Computed values

Within r2SCAN, MoFe14Ge [Cmmm] is found to have a volume of 12 Å³/atom.
Within r2SCAN, Ra3Ti2O7 [I4/mmm] is found to have a volume of 15 Å³/atom.
Ba3AuGa [Fmmm] was studied in r2SCAN, where its volume equals 36 Å³/atom.
Sc(SeO3)(OH) [P-1] was studied in r2SCAN, where its volume equals 13 Å³/atom.
Within r2SCAN, Pt2AuGe4 [C2/m] is found to have a volume of 18 Å³/atom.
Within r2SCAN, Ni7Pd3 [C2/m] is found to have a volume of 12 Å³/atom.
Rb3AgPu2Se6 [C2/m] was studied in r²SCAN+rVV10, where its volume equals 30 Å³/atom.
Within r2SCAN, PbBiO2At [I4mm] is found to have a volume of 23 Å³/atom.
Within r2SCAN, TiRh4Zn2Ga [P4/mmm] is found to have a volume of 14 Å³/atom.
Within r2SCAN, η-Mo3Fe3N [Fd-3m] is found to have a volume of 12 Å³/atom.
K2SrNpSe4 [P2/m] was studied in r²SCAN+rVV10, where its volume equals 31 Å³/atom.
Within r²SCAN+rVV10, KGeH [P21/m] is found to have a volume of 22 Å³/atom.
Within r2SCAN, LaPr2N3 [Immm] is found to have a volume of 18 Å³/atom.
ScGa2Cl5 [C2/c] was studied in r²SCAN+rVV10, where its volume equals 25 Å³/atom.
Within r²SCAN+rVV10, K2BaO2 [P-3m1] is found to have a volume of 21 Å³/atom.
Within r2SCAN, HfTaNb2C4 [P2/m] is found to have a volume of 11 Å³/atom.
Within r2SCAN, YZn2Ge2 [Cmcm] is found to have a volume of 18 Å³/atom.
ordered KIn0.5Ga0.5F3 [R-3] was studied in r2SCAN, where its volume equals 17 Å³/atom.
Ti4Nb2C3Sb3 [C2/c] was studied in r2SCAN, where its volume equals 15 Å³/atom.
BaRh [R-3m] was studied in r²SCAN+rVV10, where its volume equals 35 Å³/atom.
Within r²SCAN+rVV10, C10H22Cl2CuN2 [C2] is found to have a volume of 8 Å³/atom. As measured, it has a volume of 8.95 Å³/atom (300 K, diffraction).
Within r2SCAN, La3Mg2Pt3In [Amm2] is found to have a volume of 24 Å³/atom.
Within r2SCAN, YZrGa [I4/mmm] is found to have a volume of 24 Å³/atom.
C7H5NO5Pb [P21/c] was studied in r²SCAN+rVV10, where its volume equals 10 Å³/atom.